DFT results

## AuCd3 in Pm-3m, +1.6% biaxial strain in the (001) plane, other dimensions held
DFT-PBEsol results
mean nearest-neighbour distance: 3.029 Å
shortest Cd–neighbor distance in the first coordination shell: 3.029 Å
distance from Cd to its farthest first-shell neighbor: 3.053 Å

## LiAgCS₃ in Cc
PBE+D3(BJ) results
electron band mass: 2.00 m_0

## PbSnSeTe in P4/mmm, uniaxial [110] strain of +1%
PET-OMat-S (machine-learned potential) results
cell volume per atom: 32.1 A^3/atom

## PbS, sheet
PW91 results
electron band mass: 0.16 m_0

## tetragonal SrZrO₃ in I4/mcm
DFT-PBE results
orientationally averaged effective hole mass (harmonic average): 2.339 m_0

## ZnTeO4, sheet
DFT-PBEsol results
electron affinity: 6.05 eV

## L10 MnGa
DFT-r2SCAN results
remark: without LO-TO splitting
top zone-centre optical mode: 251 1/cm

## ordered Sc₀.₆In₀.₄N in I4/mmm
DFT-PBEsol results
ρ_calc: 6.120 g/cm³
mean nearest-neighbour distance: 2.238 Å
cell parameter a: 3.209 Å
c: 22.90 Å
⟨d⟩ from the In site to its 6 NNs: 2.289 Å

## Ba₃Sc₂S₆ in I4/mmm
DFT-PBE results
remark: without LO-TO splitting
top zone-centre optical mode: 403 1/cm

## IrRh₂Al in P4/mmm
PW91 results
remark: doubtful
D(E) averaged from about 0.2 eV below to about 0.2 eV above EF: 0.949 states/eV per atom

## CdInAlO4 in R3m, +0.75% biaxial strain in the (0001) plane
DFT (LDA) results
electron band mass: 0.22 m_0

## AgInSe₂ in R3̄m
DFT-PBEsol results
E_f: -0.33 eV atom⁻¹
experimental value: AgInSe2 (I-42d): formation enthalpy = -241.8 kJ/mol

## Cs₂Co₃O₄ in C2/c
PBE+U results
magnetic moment per atom: 0.00 Bohr magnetons per atom

## K₃Cu₂NiF₉ in P4/mmm
PBE+U results
magnetic moment per atom: 0.13 Bohr magnetons per atom

## Pd₃NiGe₂Si₂ in Pm, uniaxial [100] strain of +0.75%
DFT-PBE results
calculated bandgap energy: 0.00 eV

## ordered Ba₀.₅Ca₀.₅HfO₃ in I4̄2m
DFT-r2SCAN results
cell volume per atom: 13.6 A^3/atom

## NaMnO₂ in P1̄
PBEsol+U results
maximum atom-resolved spin moment: 3.810 μ_B
experimental value: ordered moment = 2.92 μB (for Mn, neutron powder diffraction)

## Pb2Bi in P6/mmm
DFT-PBE results
remark: doubtful
D(E) averaged from about 0.2 eV below to about 0.2 eV above EF: 0.708 states/eV per atom
mean Fermi speed: 9.082 10⁵ m/s

## WRuAl₃ in I4mm
DFT-r2SCAN results
D(E) averaged from about 0.2 eV below to about 0.2 eV above EF: 0.670 states/eV per atom

## ordered HgS₀.₅Te₀.₅ in P3m1, (0001)-plane biaxial strain: +2%
PET-MAD-S 1.6 (machine-learned potential) results
strain-induced change in total energy: 5.223 meV per atom
mean biaxial stress (tension positive): 1.330 GPa

## TiGeSi in Fdd2
DFT (LDA) results
remark: doubtful: it includes the strain energy of another functional's geometry
E_f: -0.56 eV atom⁻¹

## W₃Ge₂Si₄ in I4/mmm, (001)-plane biaxial strain: +2.25%
DFT-PBEsol results
(001) out-of-plane strain: -0.804 %

## TiRh in P4/mmm, (001)-plane biaxial strain: +1.2%
DFT-r2SCAN results
remark: doubtful
strain-induced change in total energy: 2.568 meV per atom

## K₂LiMnF₆ in Fm3̄m
LAK results
D(E) averaged from about 0.2 eV below to about 0.2 eV above EF: 0.440 states/eV per atom
DOS spin polarization near EF: 100 %
maximum atom-resolved spin moment: 3.760 μ_B

## VCo₂NiSi₂ in Pmc2₁, (001)-plane biaxial strain: +1.6%
SevenNet-0 (machine-learned potential) results
cell volume per atom: 11.7 A^3/atom

## MnZnSb₂O₇ in C2
SevenNet-0 (machine-learned potential) results
softest optical mode frequency at q = 0 (negative if unstable): 75.92 1/cm

## TaW₇ in C2/m, (001)-plane biaxial strain: -2.25%
DFT-PBEsol results
cell parameter a: 10.27 Å
lattice constant b: 8.755 Å
c: 2.804 Å
ρ_calc: 19.62 g/cm³
mean nearest-neighbour distance: 2.674 Å
shortest W–neighbor distance in the first coordination shell: 2.667 Å

## BaZrAl8 in C2/m, +3.6% uniaxial strain along [010]
DFT-r2SCAN results
remark: doubtful
strain-induced change in total energy: 6.006 meV per atom

## NbMoSe₂S₂ in P3m1
SCAN results
D(E) averaged from about 0.2 eV below to about 0.2 eV above EF: 0.451 states/eV per atom

## cubic Laves phase Pt₂La
DFT-PBEsol results
cell volume per atom: 19.3 A^3/atom
experimental value: volume = 19.63 Å³/atom (diffraction)

## CdMnSe₂ in Cm
DFT-PBEsol results
electron band mass: 0.16 m_0

## Mo₂O₃S₃ in Cmm2
PBE+D3(BJ) results
E_f: -0.99 eV atom⁻¹